Calculated properties

AuCrS2 [P-3m1] was studied in GGA-PBE, where its ΔE_f equals -0.2 eV/atom.
CdO₃Zn₂ [Cm] (+1.2% (001) biaxial strain) was studied in GGA-PBEsol (remark: doubtful: the gap is so narrow that the bands may be crossed or inverted), where its theoretical min. direct gap equals 0.066 eV.
SnO₂ (stannic oxide) [P3₂21] was studied in GLLB-SC, where its theoretical band gap equals 4.1 eV. In experiments on SnO2 (phase not stated), the band gap is 3.6 eV (macroscopic bulk).
Within rVV10, CrPtS₄ [P2/m] (+3% (100) biaxial strain) is found to have a longest Cr bond length in the first coordination shell of 2.431 Å and a strain perpendicular to the (100) plane of -2.973 %.
Within GGA-PBE, CdTe (cadmium(II) telluride) is found to have a theoretical band gap of 0.6 eV. Experiment gives it a band gap of 1.47 eV (direct).
As₄Cr₃Ni [P3̄m1] was studied in DFT-LDA, where its density of states N(E) averaged over approximately E_F ± 0.2 eV equals 0.733 states/eV per atom, its spin polarization near E_F equals 16.69 % and its maximum site-projected spin moment equals 3.018 μB.
quartz (silicon dioxide) [P3₂21] was studied in PBE0@PBE, where its theoretical min. direct gap equals 8.604 eV. When SiO2 (P42/mnm) is measured, the optical gap is 8.75 eV (single crystal, 290 K, optical absorption threshold).
Within MACE-MPA-0 (machine-learned potential), Ta₂O₅ (tantalum(V) oxide) [Pmm2] (remark: doubtful) is found to have a mean atomic volume of 13 Å³/atom. In experiments on Ta2O5 (Pmmm), the volume is 12.73 Å³/atom (diffraction).
Within GGA-PBE, C₂HfSi [P3m1] ([11̄00]–[0001] shear strain: +0.75%) (remark: without LO-TO splitting) is found to have a highest Γ-point phonon frequency of 803 1/cm.
Na₂NbNi₃O₈ [R3̄m] was studied in r²SCAN, where its magnetic moment per atom equals 0.2 μB per atom.
B₂Fe₃Ni [Cmcm] was studied in WC, where its density of states N(E) averaged over approximately E_F ± 0.4 eV equals 0.789 states/eV per atom, its spin polarization near E_F equals -18.09 % and its maximum site-projected spin moment equals 2.002 μB.
Within GGA-PBEsol, AsGa₃NP [P3m1] (+3.6% (112̄0) biaxial strain) is found to have a density of states N(E) averaged over approximately E_F ± 0.2 eV of 0.091 states/eV per atom, a strain energy of 22.38 meV/atom and a direction-averaged in-plane stress σ_ip (positive for tension) of 5.044 GPa.